- Ga2TiS5 (P-3m1): r2SCAN+rVV10 formation enthalpy -0.98 eV/atom
- BaC (C2/m, #12): DFT-r2SCAN mass per unit volume 3.57 g/cm3, atomization energy per atom 4.91 eV/atom, electronic DOS g(EF) 0.643 per eV per atom
- boron trioxide (Pbcn, #60): derived from r2SCAN and from AFQMC on cohesion (with the RPA's size correction) atomization energy per unit volume calculated with AFQMC 0.885 eV/Å³
- MgSnBi2 (P2/m, #10): r2SCAN+rVV10 mass per unit volume 6.55 g/cm3, decomposition energy (negative if stable) 150 meV/atom, atomization energy per atom 2.57 eV/atom, electronic DOS g(EF) 0.12 per eV per atom
- SrYPd2Bi3 (Cmcm, #63): DFT-r2SCAN formation enthalpy -0.66 eV/atom
- Th2GaAs (I4_1/amd, #141): r2SCAN+rVV10 magnetic moment 0.00 μB/atom
- beta-tin (I4_1/amd, #141): r2SCAN+rVV10 cell volume per atom 27.1 Å³/atom [experiment: volume 27.06 Å³/atom (298 K, diffraction)]
- zincblende GeSi, treated as non-magnetic: DFT-r2SCAN calculated smallest direct gap 2.16 eV